DFT results

Hf2ZrNi4Ge2Si2 (Imm2) | HSE | theoretical E_g 0.00 eV
ScPd2Ni (P4/mmm), neutral v_Pd center, 32-atom cell | GGA-PBEsol | electronic DOS in a window of about ±0.4 eV centered on the Fermi energy 0.888 states/eV per atom | electron spin polarization in an energy window around E_F -6.38 % | total magnetic moment per cell 0.732 Bohr magnetons | maximum atom-resolved spin moment 0.102 Bohr magnetons
YAu2Al2 (100) surface (I4/mmm), 10.2 Å film | r2SCAN+D3(BJ) | electron work function 4.38 eV
La2Co2O5 (C2/c) | HISS | net magnetic moment μ 0.44 Bohr magnetons per atom
α-La2WO6 | PET-OMAD-S (machine-learned potential) | V/N 15.3 Å³/atom [experiment: volume 15.04 Å³/atom (298 K, diffraction)]
Na2US3 (C2/m) | MACE-MPA-0 (machine-learned potential) | V/N 23.3 Å³/atom
La2Au4GaSi3 (P-4m2), Ge_Si center (4-fold site), 1 in 12 | MS-PBEl | electronic DOS in a window of about ±0.4 eV centered on the Fermi energy 0.349 states/eV per atom
Sr3RuFe2O9 (P-3m1) | r²SCAN | electronic DOS in a window of about ±0.4 eV centered on the Fermi energy 0.178 states/eV per atom | electron spin polarization in an energy window around E_F 2.11 % | maximum atom-resolved spin moment 3.524 Bohr magnetons
SrCaY4O8 (Amm2) | SevenNet-0 (machine-learned potential) | formation enthalpy -3.33 eV atom⁻¹
Pu2Pt2In (P4/mbm) | GGA-PBEsol (remark: not the ground state) | formation enthalpy -0.81 eV atom⁻¹
SnSi3 (C2/m), neutral Sn interstitial, 32-atom cell, Si-rich | GGA-PBEsol | energy of formation 1.00 eV
ZrAuGa (11-20) surface (P-6m2), 4.3 Å film | r2SCAN+SOC | electron work function 4.47 eV
SnGeSSe3 (P2_1/m) | r2SCAN+D3(BJ)-ATM | theoretical lowest direct bandgap 0.594 eV
VNbO4 (Pmma), neutral Va_Nb center, 24-atom cell | r²SCAN (remark: doubtful: the average over energy may be far from the value at the Fermi level itself, and can even change the other way) | electronic DOS in a window of about ±0.4 eV centered on the Fermi energy 0.124 states/eV per atom
Pd8Au3, (100) thin film, about 8 Å thick ({510} on the underlying cubic axes), with Ag for the outermost Pd | HSE | electronic DOS in a window of about ±0.2 eV centered on the Fermi energy 0.511 states/eV per atom
HfS3 (P2_1/m) | HSE | theoretical largest eigenvalue gap in the neighborhood of the Fermi level 1.967 eV | theoretical energy of the lowest unoccupied state relative to the highest occupied state 1.967 eV [experiment: optical gap 1.95 eV (ZrSe3 type, diffuse reflectance spectroscopy)]
In3Ga5As7Sb (P1), Al_Ga center (site 2 of 5), 1 in 10 | MS0 (remark: doubtful: it includes the strain energy of another functional's geometry) | energy of substitution -0.53 eV
Hf4ZrS5Se5 (P3m1), I_S center (site 2 of 5), 1 in 15 | MACE-MPA-0+D3(BJ) (machine-learned potential) | energy of substitution 0.39 eV
Sc3NO3 (010) surface (P2_1/m), 6.3 Å film | GGA-PBEsol | E_vac − E_CBM 2.39 eV
AgC4N3 (Ima2), B_N center (site 2 of 2), 16.7% B | DD-RSH-CAM (remark: doubtful) | theoretical largest eigenvalue gap in the neighborhood of the Fermi level 3.461 eV
Cs2LaAgI6, (10-10) thin film, about 7 Å thick | PBEsol+D3(BJ) | ionisation energy 5.04 eV
V4N2PAs (P-6m2) | r2SCAN+SOC (remark: doubtful: it includes the strain energy of another functional's geometry) | formation enthalpy -0.92 eV atom⁻¹
Ba6PtAs2 (010) surface (C2/m), 6.9 Å film | r²SCAN | theoretical E_g 0.00 eV
SrCaGeO4 (Cmcm) | MACE-MPA-0 (machine-learned potential) | bulk elastic modulus 130 GPa
SrAuCuGe2 (100) surface (I-4m2), 10.9 Å film | mBEEF (remark: doubtful: it includes the strain energy of another functional's geometry) | surface energy per unit area 0.90 J/m²
Mo3W3Al8 (Amm2) | GGA-PBEsol (remark: doubtful: the cell and its end members may not have kept one structure) | ΔE_mix vs. I4/mmm W3Al4 and I4/mmm Mo3Al4 0.075 meV atom⁻¹
AuCuSeS3 (001) surface (P2_1/m), 22.9 Å film | HSE03+SOC | theoretical E_g 1.12 eV
MnRh2Ga (110) surface (Fm-3m), 4.2 Å film | r²SCAN | surface energy per unit area 1.95 J/m²
BaGaAl (P4/nmm), (100) surface, 11.1 Å film | GGA-PBEsol | theoretical E_g 0.00 eV
okayamalite (Ca2B2SiO7), (100) slab, 10.6 Å film | r2SCAN+D4 | surface energy per unit area 1.07 J/m²
Zr3NbGa2C2 (P3m1), neutral v_Ga center (next to 6 Ga, 3 Nb and 3 Zr), 32-atom cell, from the pure elements | MACE-MPA-0 (machine-learned potential) | energy of formation 2.28 eV
Ca2Ag4ZnAl3 (P-4m2), neutral v_Ag center (site 3 of 3), 30-atom cell, from the pure elements | HSE (remark: doubtful: it includes the strain energy of another functional's geometry) | energy of formation 0.80 eV